cubic Cr$_2$MnO$_4$ (Fd-3m) was studied in MACE-MPA-0 (machine-learned potential), where its volume equals 11.4 Å³/atom. In experiments on it, the volume is 10.72 Å³/atom (diffraction).
hexagonal TaMoSe$_4$ (P-6m2) was studied in LDA, where its volume equals 20.1 Å³/atom.
monoclinic Al$_2$GaN$_3$ (Cm) (-1.5% (010) biaxial strain) was studied in HSE06@PBE, where its calculated smallest direct gap equals 4.824 eV. Measurements on Al2GaN3 (alloy, P63mc) find a band gap of 4.87 eV (film, optical transmittance and reflectance).
AgNaO (P4/mmm) was studied in SevenNet-0 (machine-learned potential), where its formation energy equals -0.76 eV/atom.
orthorhombic Ir$_3$Pt$_2$CoFe$_2$ (Pmm2) was studied in PET-OMat-S (machine-learned potential), where its volume equals 13.7 Å³/atom.
monoclinic Mn$_2$PBr (Cm) (cell parameters taken from Mn$_2$PCl) was studied in PBE, where its mean distance to the nearest neighbour equals 2.367 Å and its mean distance from the Br site to its 3 nearest neighbours equals 2.585 Å.
Within PBE+D3, tetragonal GeS$_2$ (P4$_2$/nmc) is found to have a volume of 22.6 Å³/atom. Measurements on GeS2 (I-42d) find a volume of 22.88 Å³/atom (diffraction).
Within PBE+U, Sr2TaVO7 (Cmcm) is found to have a formation energy of -3.15 eV/atom.
cubic Si$_3$N$_4$ was studied in PBE, where its electron effective mass equals 0.38 m_e. When Si3N4 (amorphous) is measured, the electron mass is 0.5 m_e (film, approximate value).
hexagonal Pd$_3$Pt$_3$GeSi$_2$ (P-62m) (+2.4% (0001) biaxial strain) was studied in r2SCAN, where its volume equals 15.0 Å³/atom.
rhombohedral ScMn$_2$BiO$_6$ (R3) ((0001) biaxial strain, ε$_∥$ = -2.4%, ε$_⊥$ = 0) was studied in PBE (remark: doubtful: the gap is so narrow that the bands may be crossed or inverted), where its calculated band gap equals 0.08 eV.
Within PBEsol, Ba2ScTaO6 (Amm2) (remark: doubtful) is found to have a hole mass (harmonic mean over directions) of 1.594 m_e.
Within PBE+D3(BJ), trigonal Te (P3121) (remark: doubtful) is found to have a shear modulus (Hill average) of 25.82 GPa, a Young's modulus (Hill average) of 63.53 GPa, an elastic constant C11 of 60.16 GPa, an elastic constant C12 of 13.10 GPa, an elastic constant C13 of 35.23 GPa and an elastic constant C33 of 89.75 GPa. In experiments on it, the shear modulus is 16 GPa (trigonal), the Young's modulus is 39.23 GPa (298 K), the C11 is 33 GPa, the C12 is 8.45 GPa (single crystal), the C13 is 24.9 GPa (single crystal) and the C33 is 71.7 GPa (trigonal, single crystal, 298 K).
Within revPBE, Ta2WN3 (R32) is found to have a density of states within about 0.2 eV of the Fermi level of 0.377 states/eV per atom.
Within AM05, rhombohedral Pb$_4$SnSeTe$_4$ (R3m) (remark: doubtful: it includes the strain energy of another functional's geometry) is found to have a formation energy of -0.38 eV/atom.
Within vdW-DF2, 1T-HfSe2 (P-3m1) (-0.5% biaxial strain in the (0001) plane) is found to have an electron effective mass of 0.57 m_e.
Fe2AsBr (No. 187) was studied in rev-vdW-DF2, where its density of states within about 0.2 eV of the Fermi level equals 0.920 states/eV per atom, its mean Fermi velocity equals 2.025 10⁵ m/s, its spin polarisation near the Fermi level equals -53.21 % and its largest spin moment on one atom equals 1.850 μB.
Within PBEsol, cubic Ta$_2$LiRbO$_6$ (Fm-3m) (remark: without LO-TO splitting) is found to have a highest zone-center phonon of 929 cm-1.
Within PBEsol, orthorhombic NbTa$_3$Se$_{16}$I$_2$ (F222) (+1% [001] uniaxial strain) is found to have a volume of 26.0 Å³/atom.
Within r2SCAN, RuPt (P-6m2) is found to have a volume of 14.5 Å³/atom.
Ni3Ag4 (I4/mmm) was studied in EAM (force field), where its shear modulus (Hill average) equals 37.35 GPa, its Young's modulus (Hill average) equals 100.8 GPa, its elastic constant C11 equals 163.1 GPa, its elastic constant C12 equals 66.07 GPa, its elastic constant C13 equals 102.9 GPa and its elastic constant C33 equals 138.0 GPa.
orthorhombic ordered TaAs$_{0.5}$P$_{0.5}$ (Imm2) ((001) biaxial strain, ε$_∥$ = -2.25%, ε$_⊥$ = 0) was studied in TPSS (remark: doubtful), where its density of states within about 0.2 eV of the Fermi level equals 0.126 states/eV per atom.
monoclinic Ti$_3$HfSi$_2$Ge$_2$ (Pm) was studied in PBEsol, where its formation energy equals -0.77 eV/atom.
La2FeAlO6 (P4/mmm) was studied in MACE-MPA-0 (machine-learned potential), where its bulk modulus equals 178 GPa.